DFT results

At the GGA-PBEsol level, a (11-20) slab of NiSi4Ti (R-3m, #166) (7.3 Å thick) shows a density of states within about 0.2 eV of the Fermi energy of 0.480 states/eV per atom.

According to MACE-MPA-0 (machine-learned potential), GeO4Zr (P21/m, #11) has an average volume per atom of 11.9 Å^3/atom. In the lab, GeO4Zr (I41/a) shows a volume of 10.41 Å³/atom (diffraction).

According to GGA-PBEsol, a (001) slab of Co2Cu (P2/m, #10) (6.1 Å thick) has an average nearest-neighbor distance of 2.400 angstrom, a slab thickness between the outermost nuclei of 4.115 angstrom and a minimum atomic pair distance r_min of 2.365 angstrom.

According to MACE-MPA-0 (machine-learned potential), the (010) surface of GeSi2N4 (P21/m) (4.4 Å film) has a surface energy γ of 2.26 J/m^2.

According to GGA-PBEsol, an Al atom occupying a Ni lattice site (Al_Ni) in Fe2Ni (Immm, #71) (1/9 substitution) has an a-axis lattice constant of 2.488 angstrom, a length of lattice vector b of 3.455 angstrom, a lattice parameter c of 7.740 angstrom, an average bond length at the dopant site (12 nearest neighbors) of 2.529 angstrom and a ΔV/V (per-atom volumes) of 0.311 %.

At the GGA-PBEsol level, a neutral missing O atom (V_O) in GeO4Ti (I41/a, #88) (24-atom supercell, elemental reference states) shows a formation enthalpy of 3.48 eV.

At the GGA-PBEsol level, a neutral missing N atom (V_N) (site 2 of 8) in Ge3N8Si2Sn (Pm, #6) (28-atom simulation cell) shows an average outward movement of the atoms coordinating the defect site of -0.129 angstrom and a max. displacement of host atoms of 0.627 angstrom.

At the GGA-PBEsol level, a (11-20) slab of CNbV (P3m1, #156) (6.0 Å thick) shows an average nearest-neighbor distance of 2.004 angstrom, a slab thickness between the outermost nuclei of 4.458 angstrom and a minimum atomic pair distance r_min of 1.918 angstrom.

According to GGA-PBE, a neutral missing Ga atom (V_Ga) (site 1 of 2) in GaInSb2 (P-4m2, #115) (24-atom supercell, elemental reference states) has a formation enthalpy of 2.17 eV.

At the GGA-PBE level, Ge substituting for Ga in InGaPSb (R3m) (1 in 7) shows a density of states within about 0.4 eV of the Fermi energy of 0.181 states/eV per atom.

At the SCAN level, a Bi atom occupying a Te lattice site (Bi_Te) in wurtzite MgTe (-0.5% biaxial strain in the (0001) plane, 1/18 doping) shows a total magnetic moment per cell of 1 Bohr magnetons and a maximum atom-resolved spin moment of 0.385 Bohr magnetons.

According to GGA-PBEsol, an Al atom occupying a Si lattice site (Al_Si) in Ge3N8Si3 (P-6, #174) (1/6 substitution) has a substitutional energy of 1.40 eV.

At the rSCAN level, scheelite-type LuO4V shows a calculated largest Eg near the Fermi energy of 2.791 eV and a calculated E_gap (HOMO-LUMO) of 2.791 eV. Experiment gives LuO4V (I41/amd) a band gap of 3.8 eV (single crystal).

According to GGA-PBE, L12 PtFe3 (Pm-3m) has a net spin moment of 2.13 Bohr magnetons per atom. As measured, it has a saturation moment per atom of 2.2 μB (Cu3Au (L1_2) type, ordered, extrapolated to 0 K, magnetization).

At the GFN1-xTB (tight binding) level, As3Ga4Sb (P-43m, #215) shows a hardness (Vickers, empirical estimate) of 3.804 GPa, a speed of sound (longitudinal, polycrystalline) of 4.205 km/s, a shear sound speed (polycrystalline) of 2.218 km/s and an elastic-constant Debye temperature TD of 251.3 K.

According to HSE06@PBE, a (010) slab of AlGaSe3 (Cm, #8) (3.8 Å thick) has a calculated Eg (direct) of 1.811 eV.

At the GGA-PBE level, a (100) slab of CoCu2 (C2/m, #12) (6.1 Å thick) shows a calculated energy band gap of 0.00 eV.

According to PBEsol+U, the (11-20) surface of Cu2InAlO4 (P-3m1) (7.7 Å film) (remark: doubtful: it includes the strain energy of another functional's geometry) has a surface energy γ of 1.00 J/m^2.

At the GGA-PBEsol level, SrMgHfTiO6 (Pmm2) (remark: doubtful) shows a reciprocal of the direction-averaged inverse hole effective mass of 1.701 m_e.

At the GGA-PBE level, a (010) slab of CoGeNiSi (Pmc21, #26) (11.6 Å thick) shows a density of states within about 0.2 eV of the Fermi energy of 0.377 states/eV per atom.

At the DFT-LDA level, Al2As2Ga3P3 (R3m, #160) shows a formation energy per atom of -0.43 eV atom⁻¹.

According to r2SCAN meta-GGA, a (010) slab of CoLi2O4Ti (C2/m, #12) (5.9 Å thick) (remark: doubtful: it includes the strain energy of another functional's geometry) has a surface energy γ of 1.41 J/m^2.

At the HSE06 hybrid DFT level, the (11-20) surface of InGaPAs (R3m) (8.3 Å film) shows an electron affinity of 3.62 eV.

According to PET-OMAD-S+D3(BJ) (machine-learned potential), In4SSe3 (C2/m, #12) has an average volume per atom of 26.8 Å^3/atom.